DFT results

[r2SCAN+D4] Cs2K3LiF6 (C2): direction-averaged optical dielectric constant = 2.074, polarization-averaged long-wavelength refractive index = 1.440
[HSE06 hybrid DFT] SbSeO (I4/mmm) (remark: without LO-TO splitting): highest phonon wavenumber at q = 0 (without LO–TO splitting) = 396 cm^-1
[MACE-MPA-0 (machine-learned potential)] Mg2Cd3S4Te (R3m): minimum optical phonon frequency ω_min at the Γ point (imaginary modes negative) = 27.14 cm^-1
[DFT (PBEsol)] Al2STe2 (Imm2): reciprocal of the direction-averaged inverse hole effective mass = 0.493 m₀, polycrystalline shear modulus in the Voigt-Reuss-Hill approximation = 17.25 GPa, VRH-averaged elastic modulus E = 42.14 GPa, Poisson's ratio νH in the Hill approximation = 0.222, longitudinal sound speed in the polycrystalline material = 3.470 km s⁻¹
[HSE06 hybrid DFT] Pd4CuSi3 (P4/mmm) (remark: doubtful: it includes the strain energy of another functional's geometry): formation energy per atom = -0.43 eV atom⁻¹
[r2SCAN meta-GGA] Ba3Ga2O6 (I4/mmm): reciprocal of the direction-averaged inverse hole effective mass = 1.203 m₀
[PET-OMat-S (machine-learned potential)] PtPdNi2Si2 (P4mm): bulk modulus K = 194 GPa
[HSE06 hybrid DFT] Ca2In4S7O (R3m) (remark: doubtful: it includes the strain energy of another functional's geometry): mixing energy relative to CaIn2O4 and CaIn2S4 in the Fd-3m structure = 50.19 meV atom⁻¹
[DFT (PBEsol)] Co3NiSi8 (Pm-3m), +4.5% (110) biaxial strain: intrinsic resistivity at 300 K = 16.2 μΩ cm
[HSE06 hybrid DFT] Ag2HgGeSSe3 (Cm), (001) biaxial strain, ε∥ = +1%, ε⊥ = 0: computed lowest direct bandgap = 0.701 eV
[DFT (PBEsol)] Tl2PbCl6 (P-3m1) (remark: doubtful): direction-averaged optical dielectric constant = 4.510, polarization-averaged long-wavelength refractive index = 2.124
[DFT (PBEsol)] zinc-blende CdSe (F-43m): V/N = 28.1 Å³/atom; vs experiment: CdSe (P63mc): volume 28.05 Å³/atom (diffraction)
[DFT (PBEsol)] MgSc2Se (R-3m): elastic-constant Debye temperature TD = 342.1 K
[r2SCAN meta-GGA] Ag4Au2TaNbSe7S (Pm): computed band-gap energy = 1.39 eV
[PET-OMAD-S (machine-learned potential)] WP (P6_3/mmc), starting prototype: wurtzite: formation energy per atom = 0.20 eV atom⁻¹
[DFT (PBEsol)] YScO3 (R3c): formation energy per atom = -3.65 eV atom⁻¹
[HISS] KAg2SbSe4 (I-42m) (remark: doubtful): computed lowest direct bandgap = 2.238 eV
[WC] SrLiN (I4mm): V/N = 15.7 Å³/atom
[PET-OMat-S (machine-learned potential)] ScIn2GaO6 (P-6m2): V/N = 12.6 Å³/atom
[r2SCAN-L] SnAgSb (P4/nmm) (remark: doubtful: it includes the strain energy of another functional's geometry): formation energy per atom = 0.13 eV atom⁻¹
[r2SCAN meta-GGA] PdAuAgGa (I-4m2): density of states within about 0.2 eV of the Fermi energy = 0.388 states/eV per atom, mean Fermi speed = 8.321 10⁵ m/s
[optB88-vdW] PdAuSn (I4mm): density of states within about 0.2 eV of the Fermi energy = 0.385 states/eV per atom
[SOGGA] CaLa2Ir (R3m), at p = 2 GPa: density of states within about 0.2 eV of the Fermi energy = 1.076 states/eV per atom, mean Fermi speed = 2.865 10⁵ m/s
[DFT-LDA] HfAuCuIn (F-43m): V/N = 16.8 Å³/atom
[MS-B86bl] Ga2Al3N3P2 (R3m): density of states within about 0.2 eV of the Fermi energy = 0.062 states/eV per atom
[rev-vdW-DF2] Ta5W (Cmmm): V/N = 17.5 Å³/atom
[HSE06 hybrid DFT] WTiSi2 (P4mm): formation energy per atom = -0.37 eV atom⁻¹
[DFT (PBEsol)] VZnAl2 (I-4m2) (remark: without LO-TO splitting): highest phonon wavenumber at q = 0 (without LO–TO splitting) = 368 cm^-1
[optB88-vdW] CaMgSe2 (P4/mmm), -1% biaxial strain in the (100) plane: V/N = 23.6 Å³/atom
[r2SCAN meta-GGA] Al2PAs (Pmc2_1): minimum optical phonon frequency ω_min at the Γ point (imaginary modes negative) = 80.17 cm^-1, isotropic average of the lattice thermal conductivity tensor at 300 K = 48.98 W/(m K), average κL at 300 K (isotopically pure) = 48.98 W/(m K)
[DFT (PBEsol)] CoCu3Al2 (Cmmm): density of states within about 0.2 eV of the Fermi energy = 0.613 states/eV per atom, polycrystalline shear modulus in the Voigt-Reuss-Hill approximation = 60.26 GPa, VRH-averaged elastic modulus E = 160.2 GPa, Poisson's ratio νH in the Hill approximation = 0.329, longitudinal sound speed in the polycrystalline material = 5.802 km s⁻¹, S-wave velocity of the polycrystalline material = 2.929 km s⁻¹
[SOGGA] Ce2O2Se (P-3m1): V/N = 18.3 Å³/atom